[HISS+SOC] Pb4SSe2Te in No. 10: average volume per atom = 29.1 Å3/atom
[r2SCAN+rVV10] ScGe2InSe5 in P3m1: lowest optical phonon frequency at Γ (imaginary shown as negative) = 26.11 cm⁻¹
[r2SCAN] Cu2HgTe2 in Pmmn: enthalpy of formation = 0.05 eV atom⁻¹
[PBEsol] YZrF6 in No. 225, constrained to the ScZrF6 lattice: lowest optical phonon frequency at Γ (imaginary shown as negative) = -110.9 cm⁻¹
[PBEsol] Pd6HfSn in No. 225: average volume per atom = 15.5 Å3/atom
[r2SCAN-L] Li2CdSiSe3Te in No. 8: average volume per atom = 25.3 Å3/atom
[SG4] Sr2ThLi2S5 in No. 12: lowest optical phonon frequency at Γ (imaginary shown as negative) = 69.26 cm⁻¹
[PBEsol] chalcopyrite-type ZnGeP2, shear strain of +2.25% between the [100] and [001] directions (remark: without LO-TO splitting): top zone-centre optical mode = 387 cm⁻¹; vs experimental value: unstrained ZnGeP2 (I-42d): highest zone-centre phonon = 399 cm⁻¹ (optical phonon spectroscopy)
[PBEsol+D3] AgCu2PS4 in No. 31, -0.8% (001) biaxial strain: average volume per atom = 17.3 Å3/atom
[PET-OMat-S (machine-learned potential)] GaAl2Bi3 in No. 31 (remark: without LO-TO splitting): top zone-centre optical mode = 287 cm⁻¹
[PBEsol] KAgZrF6 in No. 149, under 10 GPa: lowest optical phonon frequency at Γ (imaginary shown as negative) = -115.5 cm⁻¹, average electronic part of the relative permittivity = 2.532, mean long-wavelength refractive index = 1.591, refractive index difference ne − no = -0.090
[LDA] MgHg3S2Te2 in No. 160 (remark: doubtful: it includes the strain energy of another functional's geometry): enthalpy of formation = -0.44 eV atom⁻¹